DFT results

| crystal | space group | functional | cell volume per atom [Å³ per atom] | experiment |
|---|---|---|---|---|
| K2InVF6 | P-1 | r²SCAN+U | 17.2 | - |
| Ag₅Ga₃ | Immm | r2SCAN meta-GGA | 17.1 | - |
| CsTlSn₂Cl₆ | C2/c | r²SCAN+rVV10 | 32.6 | - |
| C₆H₆BrN₅ | P2₁ | r²SCAN+rVV10 | 11.1 | volume 11.60 Å³/atom (298 K, diffraction) |
| CeCuF₅ | C2/c | r2SCAN meta-GGA | 15.9 | - |
| La₂YFe₉ | R3̄m | r2SCAN meta-GGA | 16.4 | - |
| Cs₄KPu₃O₁₂ | I4/m | r²SCAN+U | 17.8 | - |
| K₂Cd(CO₃)₂ | R3̄m | r2SCAN meta-GGA | 13.3 | - |